Simulation summary

r2SCAN run on Co5Ni4Al11 [R-3m, #166] finished: largest atomic moment = 0.65 μB, magnetisation = 0.00 T, size of the spin polarisation at Fermi level = 0.00 %, lead of parallel spins over the best other order = -9 meV per magnetic atom
r2SCAN run on Fe2Pt3Al [Pmmm, #47] finished: largest atomic moment = 3.21 μB, magnetisation = 0.96 T, size of the spin polarisation at Fermi level = 39 %, lead of parallel spins over the best other order = 23 meV per magnetic atom
r2SCAN+U run on ilmenite-type CoTiO3 finished: largest atomic moment = 2.59 μB, magnetisation = 0.00 T, lead of parallel spins over the best other order = -3 meV per magnetic atom; vs lab value: ordered moment 3.08 μB (ilmenite, for Co, 1.5 K, neutron powder diffraction)
r2SCAN run on FeB3 [P2_1/m, #11] finished: largest atomic moment = 0.59 μB, magnetisation = 0.00 T, size of the spin polarisation at Fermi level = 0.00 %, lead of parallel spins over the best other order = -36 meV per magnetic atom
r2SCAN+U+rVV10 run on orthorhombic LaFeO3 [Pnma] finished: largest atomic moment = 3.92 μB, magnetisation = 0.00 T, lead of parallel spins over the best other order = -246 meV per magnetic atom; vs lab value: ordered moment 4.6 μB (orthorhombic perovskite, for Fe), saturation magnetisation 0.00829 T (orthoferrite (perovskite), 298 K, weak net moment of canted antiferromagnet)
r2SCAN run on Fe2As [R-3m, #166] finished: largest atomic moment = 2.81 μB, magnetisation = 0.00 T, size of the spin polarisation at Fermi level = 0.00 %, lead of parallel spins over the best other order = -10 meV per magnetic atom; vs lab value: Fe2As (P4/nmm): ordered moment 1.28 μB (for Fe, neutron diffraction)
r2SCAN run on Ti5Ga3 [P63/mcm] finished: largest atomic moment = 0.47 μB, magnetisation = 0.16 T, size of the spin polarisation at Fermi level = 44 %, lead of parallel spins over the best other order = 8 meV per magnetic atom
r2SCAN+U run on NiV2O6 [C2/m, #12] (remark: the magnetic order is undecided) finished: largest atomic moment = 1.69 μB, magnetisation = 0.21 T, lead of parallel spins over the best other order = 0.0 meV per magnetic atom
r2SCAN run on EuZr6WO16 [I-4m2, #119] (remark: the magnetic order is undecided) finished: largest atomic moment = 6.27 μB, magnetisation = 0.25 T, lead of parallel spins over the best other order = 5 meV per magnetic atom
r2SCAN run on VCr2B4 [Immm, #71] finished: largest atomic moment = 1.23 μB, magnetisation = 0.00 T, size of the spin polarisation at Fermi level = 0.00 %, lead of parallel spins over the best other order = -41 meV per magnetic atom
r2SCAN+U run on Sr6CuFe2WO14 [C2, #5] (remark: the magnetic order is undecided) finished: largest atomic moment = 3.70 μB, magnetisation = 0.26 T, size of the spin polarisation at Fermi level = 100 %, lead of parallel spins over the best other order = -22 meV per magnetic atom
r2SCAN run on Co2RhPt [Cmcm, #63] finished: largest atomic moment = 2.21 μB, magnetisation = 1.25 T, size of the spin polarisation at Fermi level = 36 %, lead of parallel spins over the best other order = 86 meV per magnetic atom
r2SCAN run on Fe12CN2 [P312, #149] finished: largest atomic moment = 2.78 μB, magnetisation = 2.30 T, size of the spin polarisation at Fermi level = 56 %, lead of parallel spins over the best other order = 47 meV per magnetic atom
r2SCAN run on LiZn6Mo16TcO56 [P1, #1] (remark: the magnetic order is undecided) finished: largest atomic moment = 2.10 μB
r2SCAN run on NiCo4Te10 [Pnnm, #58] finished: largest atomic moment = 1.33 μB, magnetisation = 0.21 T, size of the spin polarisation at Fermi level = 90 %, lead of parallel spins over the best other order = 12 meV per magnetic atom
r2SCAN run on CoTeS [Pca2_1, #29] finished: largest atomic moment = 1.11 μB, magnetisation = 0.22 T, size of the spin polarisation at Fermi level = 95 %, lead of parallel spins over the best other order = 89 meV per magnetic atom
r2SCAN run on MnFe3Co2Si2 [R3m, #160] finished: largest atomic moment = 2.82 μB, magnetisation = 1.23 T, size of the spin polarisation at Fermi level = 62 %, lead of parallel spins over the best other order = 31 meV per magnetic atom
r2SCAN run on Co2Ir5Zn [P-6m2, #187] (remark: the magnetic order is undecided) finished: largest atomic moment = 2.17 μB, magnetisation = 0.55 T, size of the spin polarisation at Fermi level = 4 %, lead of parallel spins over the best other order = 2 meV per magnetic atom
r2SCAN run on GdIr3Sn2 [P6mm, #183] (remark: the magnetic order is undecided) finished: largest atomic moment = 7.04 μB, magnetisation = 0.00 T, size of the spin polarisation at Fermi level = 0.00 %, lead of parallel spins over the best other order = -1 meV per magnetic atom
r2SCAN run on Nb4O5 [P4_2/nmc, #137] finished: largest atomic moment = 0.17 μB, magnetisation = 0.00 T, lead of parallel spins over the best other order = -13 meV per magnetic atom
r2SCAN run on MnAl12 [Im-3] finished: largest atomic moment = 2.09 μB, magnetisation = 0.00 T, size of the spin polarisation at Fermi level = 0.00 %, lead of parallel spins over the best other order = -97 meV per magnetic atom
r2SCAN+U run on Li3FeO4 [P2/c, #13] finished: largest atomic moment = 2.56 μB, magnetisation = 0.00 T, lead of parallel spins over the best other order = -22 meV per magnetic atom
r2SCAN+U run on VP2O7 [C2/c, #15] (remark: the magnetic order is undecided) finished: largest atomic moment = 0.72 μB, magnetisation = 0.00 T, lead of parallel spins over the best other order = 0.0 meV per magnetic atom
r2SCAN run on KAg3GaTa3O12 [R-3] finished: largest atomic moment = 0.32 μB, magnetisation = 0.10 T, size of the spin polarisation at Fermi level = 100 %, lead of parallel spins over the best other order = 5 meV per magnetic atom
r2SCAN run on Zn8FeGa3O9N3 [P1, #1] (remark: the magnetic order is undecided) finished: largest atomic moment = 3.25 μB, lead of parallel spins over the best other order = -3 meV per magnetic atom
r2SCAN run on Ga15RuN16 [Cm] finished: largest atomic moment = 0.49 μB, magnetisation = 0.03 T, lead of parallel spins over the best other order = 270 meV per magnetic atom
r2SCAN run on BaSc4Fe2Sb2 [P4/mmm, #123] finished: largest atomic moment = 2.45 μB, magnetisation = 0.00 T, size of the spin polarisation at Fermi level = 0.00 %, lead of parallel spins over the best other order = -26 meV per magnetic atom
r2SCAN+U+rVV10 run on Cu(NO3)2 [Fdd2, #43] (remark: the magnetic order is undecided) finished: largest atomic moment = 0.70 μB, magnetisation = 0.00 T, lead of parallel spins over the best other order = 0.0 meV per magnetic atom
r2SCAN+U+rVV10 run on Cu2PoO4 [I4_1/a, #88] finished: largest atomic moment = 0.64 μB, magnetisation = 0.00 T, lead of parallel spins over the best other order = -10 meV per magnetic atom
r2SCAN run on ScFeGe2 [Pbam, #55] finished: largest atomic moment = 2.39 μB, magnetisation = 0.00 T, size of the spin polarisation at Fermi level = 0.00 %, lead of parallel spins over the best other order = -33 meV per magnetic atom
r2SCAN run on K4Mn15Se21 [C2/m] (remark: the magnetic order is undecided) finished: largest atomic moment = 4.33 μB, magnetisation = 0.86 T, size of the spin polarisation at Fermi level = 100 %, lead of parallel spins over the best other order = 2 meV per magnetic atom
r2SCAN run on NaTh2S3 [R-3m, #166] (remark: the magnetic order is undecided) finished: largest atomic moment = 0.16 μB, magnetisation = 0.00 T, size of the spin polarisation at Fermi level = 0.00 %, lead of parallel spins over the best other order = 0.0 meV per magnetic atom